[PBE] BaTaS₃ (space group P6₃/mmc): average volume per atom = 23.9 Å³ per atom [experiment: volume 23.31 Å³/atom (diffraction)]
[PET-MAD-S 1.6 (machine-learned potential)] PtAu₃Bi₂Sn₂ (space group P3m1): average volume per atom = 23.8 Å³ per atom
[PBEsol] In₃GaN₂As₂ (space group Fmm2): average volume per atom = 19.8 Å³ per atom
[PBEsol] ZrSi3O8 (space group Cmmm): average volume per atom = 9.0 Å³ per atom
[PET-OMAD-S (machine-learned potential)] SiC (space group Ama2): average volume per atom = 11.0 Å³ per atom [experiment: SiC (R3m): volume 10.33 Å³/atom (diffraction)]
[PBEsol] Ta₅NbN₆ (space group P6̄2m): average volume per atom = 11.2 Å³ per atom
[PBE] hcp zinc metal: average volume per atom = 15.0 Å³ per atom [experiment: volume 15.21 Å³/atom (diffraction)]
[PBE] AgCl (space group F-43m): average volume per atom = 27.7 Å³ per atom [experiment: AgCl (Fm-3m): volume 21.33 Å³/atom (diffraction)]
[r2SCAN+rVV10] Co2NiSi6 (space group P-3m1): average volume per atom = 12.5 Å³ per atom
[MACE-MPA-0 (machine-learned potential)] Ba₂ZrRuO₆ (space group C2/m): average volume per atom = 14.7 Å³ per atom
[rev-vdW-DF2] LiSbO2 (space group P4mm): average volume per atom = 14.6 Å³ per atom
[r2SCAN] thortveitite-type YPS: average volume per atom = 13.0 Å³ per atom [experiment: volume 12.91 Å³/atom (100 K, diffraction)]
[PET-OMat-S (machine-learned potential)] AlGa5P6 (space group P31m): average volume per atom = 20.9 Å³ per atom
[PET-MAD-S 1.6 (machine-learned potential)] WIrO₄ (space group Cmmm): average volume per atom = 11.0 Å³ per atom
[PBEsol] WMoGeSi₃ (space group Amm2): average volume per atom = 13.7 Å³ per atom
[PBE] AgCuSn (space group I4/mmm): average volume per atom = 18.9 Å³ per atom
[PET-MAD-S 1.6 (machine-learned potential)] Al₁₂As₉SbP₂ (space group Pm): average volume per atom = 23.0 Å³ per atom
[MACE-MPA-0 (machine-learned potential)] Ag₂PdO₂ (space group Immm) (remark: doubtful: it relaxed to a cell whose proportions differ from the given one's by over 8%): average volume per atom = 14.4 Å³ per atom [experiment: volume 13.56 Å³/atom (diffraction)]
[PBE] Rb₃Bi (space group P6₃/mmc): average volume per atom = 53.6 Å³ per atom
[PET-OMat-S (machine-learned potential)] tetragonal BaNi₂As₂ (space group I4/mmm): average volume per atom = 20.3 Å³ per atom
[PBE] LiMg₂Ga (space group Fm3̄m): average volume per atom = 18.7 Å³ per atom [experiment: volume 17.72 Å³/atom (diffraction)]
[SevenNet-0 (machine-learned potential)] Ti₃CN₂ (space group P3̄m1): average volume per atom = 9.8 Å³ per atom
[PET-OMAD-S+D3(BJ) (machine-learned potential)] In₆Ga₆TeS₂Se₉ (space group P31m): average volume per atom = 25.2 Å³ per atom
[PET-OMat-S (machine-learned potential)] BaFeNiAl₉ (space group P6̄m2): average volume per atom = 18.2 Å³ per atom